DFT results

We ran r2SCAN linear response, Monte Carlo on KFeO2 (potassium ferrite) (P3221, no. 154) and found that its Néel point calculated by the linear-response method is 1045 K. When KFeO2 (Pbca) is measured, the Néel temperature is 983 K. We ran r2SCAN linear response, Monte Carlo on BaFe4O7 (P-31c, no. 163) and found that its Néel point calculated by the linear-response method is 976 K. As measured, BaFe4O7 (phase not stated) has a Néel temperature of 945 K (Mossbauer spectroscopy). When CrO (P42/mmc) (transition: Néel) is calculated with r2SCAN linear response, Monte Carlo, the Néel point calculated by the linear-response method is 366 K. When CsCoO2 (Cmce, no. 64) (transition: Néel) is calculated with r2SCAN linear response, Monte Carlo, the Néel point calculated by the linear-response method is 375 K. As measured, it has a Néel temperature of 423.7 K (by muon-spin relaxation).